DFT (LDA) run on Cs2Au2I3Cl3 [Fmm2] (remark: doubtful: it includes the strain energy of another functional's geometry) finished: enthalpy of formation = -1.0 eV atom⁻¹
DFT-PBEsol run on KH2PO3S [Cm], +1% biaxial strain in the (010) plane finished: largest P–ligand distance in the first coordination shell = 1.583 Å, εzz (z normal to the (010) plane) = -0.570 %
DFT-PBEsol run on RhAl5 [Amm2] finished: DOS within ~0.2 eV of EF = 0.405 states/eV per atom
PET-OMat-S (machine-learned potential) run on TaTiN2 [P-6] finished: wavenumber of the lowest-lying optical phonon at the Brillouin zone centre (negative if imaginary) = 149.7 cm^-1
DFT-PBE run on MgMn2Cu13Sn11 [C2] finished: largest on-site spin moment = 2.830 μ_B
PET-OMat-S (machine-learned potential) run on CaNiGeH [P4/nmm] finished: volume per atom = 15 A^3/atom; vs observed: volume = 15.56 Å³/atom (diffraction)
DFT-PBEsol run on Pt2AlCu9 [P4/mmm] finished: ρ_calc = 11.14 g/cm3, mean nearest-neighbour (NN) spacing = 2.572 Å, unit cell dimension a = 3.694 Å, lattice parameter c = 10.80 Å, mean Al-site bond distance (CN = 12) = 2.573 Å
PET-OMat-S+D3(BJ) (machine-learned potential) run on alpha-LiAlO2 [R-3m], -1.5% [0001] uniaxial strain finished: strain-induced change in total energy = 1.607 meV/atom, applied uniaxial stress (σ > 0 for tension) = -4.346 GPa
PW91 run on ordered In0.5Al0.5Bi [Amm2] finished: bulk modulus K = 43 GPa
rev-vdW-DF2 run on MoSeTe [P-6m2], (0001)-plane biaxial strain: -2% finished: unit cell dimension a = 3.347 Å, lattice parameter c = 13.68 Å, ρ_calc = 7.571 g/cm3, mean nearest-neighbour (NN) spacing = 2.626 Å, shortest Te–neighbor distance in the first coordination shell = 2.703 Å, largest Te–ligand distance in the first coordination shell = 2.703 Å
DFT-PBE run on HfVO4 [P-4m2], under an applied pressure of 3 GPa finished: unit cell dimension a = 3.464 Å, lattice parameter c = 5.111 Å, ρ_calc = 7.946 g/cm3, mean V-site bond distance (CN = 4) = 1.952 Å
DFT-r2SCAN run on SnHgSeTe [Pmm2] finished: unit cell dimension a = 4.430 Å, b = 5.769 Å, lattice parameter c = 4.563 Å, ρ_calc = 7.488 g/cm3, mean nearest-neighbour (NN) spacing = 2.839 Å, shortest Se–neighbor distance in the first coordination shell = 2.735 Å
GFN1-xTB (tight binding) run on B2PN [P-4m2] (remark: without LO-TO splitting) finished: ω_max(Γ) = 909 cm^-1
RPBE run on high-temperature tetragonal NbPO5, (001)-plane biaxial strain: -3% finished: strain-induced change in total energy = 17.89 meV/atom, average in-plane stress (tensile positive) = -6.881 GPa
SevenNet-0+D3(BJ) (machine-learned potential) run on ordered MoS1.5Te0.5 [Imm2] finished: volume per atom = 19 A^3/atom
DFT-PBE run on ZrTa2W3C6 [Cm], +1.6% [010] uniaxial strain finished: largest C–ligand distance in the first coordination shell = 2.349 Å, average lateral strain = -0.481 %
PET-OMAD-S (machine-learned potential) run on MoIrGe2 [P21] finished: bulk modulus K = 183 GPa
DFT-PBEsol run on TiNbCo4Al2 [Pmm2] finished: volume per atom = 13 A^3/atom
PET-OMat-S (machine-learned potential) run on ReAuZn2 [P4/mmm] finished: elastic stiffness coefficient c44 = 38.11 GPa, VRH Poisson's ratio = 0.406, polycrystalline P-wave velocity = 3.717 km s⁻¹, isotropic aggregate VS = 1.480 km s⁻¹, θD from elastic constants = 201.1 K
SevenNet-l3i5 (machine-learned potential) run on δ-NbN, at the lattice parameters of HfN (remark: without LO-TO splitting) finished: ω_max(Γ) = 358 cm^-1
rSCAN run on Ta6CN2 [P-31c] (remark: doubtful: it includes the strain energy of another functional's geometry) finished: enthalpy of formation = -1.0 eV atom⁻¹
DFT-PBEsol run on tetragonal BaTiO3 [P4mm] finished: energy relative to the Pm-3m phase = -3.13 meV/atom
PET-OMAD-S (machine-learned potential) run on wadsleyite (Mg2SiO4) [Imma], -1% [001] uniaxial strain finished: strain-induced change in total energy = 0.665 meV/atom, applied uniaxial stress (σ > 0 for tension) = -2.211 GPa
DFT-PBE run on Si3Ge2Sn [P3m1], -1% [0001] uniaxial strain finished: DOS within ~0.2 eV of EF = 0.061 states/eV per atom, strain-induced change in total energy = 1.025 meV/atom, applied uniaxial stress (σ > 0 for tension) = -1.374 GPa